{"compound": "4H-SnS2", "space_group": "P63mc", "method": "PBEsol+D3(BJ)", "calculated energy gap [eV]": 0.9, "expt.": "band gap 2.22 eV (4-layer polytype, optical absorption)"}
{"compound": "Lu3Sc5Te", "space_group": "No. 189", "method": "DFT-PBE", "calculated energy gap [eV]": 0.0}
{"compound": "zinc disulfide", "space_group": "No. 205", "method": "HSE06@PBE", "calculated energy gap [eV]": 2.5, "expt.": "band gap 2.7 eV"}
{"compound": "SnGe2Te3", "space_group": "Cm", "system": "(010) surface, 8.5 Å film", "method": "HSE06@PBE", "calculated energy gap [eV]": 0.9}
{"compound": "PbSnTe2", "space_group": "R-3m", "system": "(11-20) surface, 4.5 Å film", "method": "hybrid DFT (HSE06)", "calculated energy gap [eV]": 1.3}
{"compound": "Nb3O8V", "space_group": "No. 21", "method": "LAK", "calculated energy gap [eV]": 0.0}
{"compound": "Cu3VSe4", "space_group": "P-43m", "method": "DFT-PBEsol", "calculated energy gap [eV]": 0.8}
{"compound": "AlInO3 (100)", "space_group": "No. 12", "system": "18.9 Å slab", "method": "PBE0@PBE", "calculated energy gap [eV]": 4.8}
{"compound": "BaAgAs", "space_group": "P63/mmc", "system": "(11-20) surface, 9.0 Å film", "method": "PBE0@PBE", "calculated energy gap [eV]": 1.6}
{"compound": "ordered GaTe0.5Se0.5", "space_group": "No. 164", "system": "2D slab, 4-layer", "method": "HSE06@PBE", "calculated energy gap [eV]": 1.3, "expt.": "GaTe0.5Se0.5 (alloy, monoclinic, C2/m): band gap 1.8 eV (nanostructure, photoluminescence)"}
{"compound": "germanium arsenide", "system": "2D slab", "method": "GLLB-SC", "calculated energy gap [eV]": 2.3}
{"compound": "ordered In0.5Al0.5P0.5As0.5", "space_group": "No. 25", "method": "PBE0@PBE", "calculated energy gap [eV]": 2.4}
{"compound": "ordered InSe0.5S0.5", "space_group": "No. 160", "system": "2D slab, 1 monolayer", "method": "HSE06@PBE", "calculated energy gap [eV]": 2.5}
{"compound": "wurtzite aluminum antimonide", "method": "HSE06@PBE", "calculated energy gap [eV]": 1.6, "expt.": "AlSb (zincblende, F-43m): band gap 1.6 eV (0 K)"}
{"compound": "ordered Cd0.5Zn0.5S (11-20)", "space_group": "No. 160", "system": "5.9 Å slab", "method": "HSE06@PBE", "calculated energy gap [eV]": 3.0}
{"compound": "ordered Na0.5Li0.5H2OCl", "space_group": "No. 63", "method": "HSE06@PBE", "calculated energy gap [eV]": 6.5}
{"compound": "SnPb2S3", "space_group": "Immm", "method": "HSEsol", "remark": "doubtful: the step to a band edge, which was taken from another method's bands, may not hold here", "calculated energy gap [eV]": 0.0}
{"compound": "ordered Mg0.5Zn0.5O", "space_group": "No. 166", "method": "DFT-PBE", "calculated energy gap [eV]": 2.7, "expt.": "Mg0.5Zn0.5O (alloy, P63mc): band gap 4.5 eV (film)"}
{"compound": "AgO", "space_group": "P42/mmc", "system": "(101) surface, 5.6 Å film", "method": "DFT-PBE", "calculated energy gap [eV]": 0.0, "expt.": "bulk AgO (P21/c): band gap 1.1 eV (upper end of a quoted experimental range)"}
{"compound": "CuAu-ordered Ga2PAs", "space_group": "P-4m2", "method": "PBEsol+D3(BJ)+SOC", "calculated energy gap [eV]": 0.7, "expt.": "Ga2PAs (alloy, F-43m): band gap 2.0 eV (300 K)"}
{"compound": "Li2CuTeS3I", "space_group": "Cm", "method": "DFT-PBE", "calculated energy gap [eV]": 1.2}
{"compound": "Sb2SSeTe", "space_group": "R3m", "system": "sheet, 1 layer", "method": "HSE06@PBE", "calculated energy gap [eV]": 1.3}
{"compound": "ordered Na0.5Li0.5Ta0.5Nb0.5O3", "space_group": "No. 146", "method": "DFT-PBE", "calculated energy gap [eV]": 3.1}
{"compound": "GeSi5", "space_group": "No. 44", "method": "HSE06@PBE", "calculated energy gap [eV]": 1.1}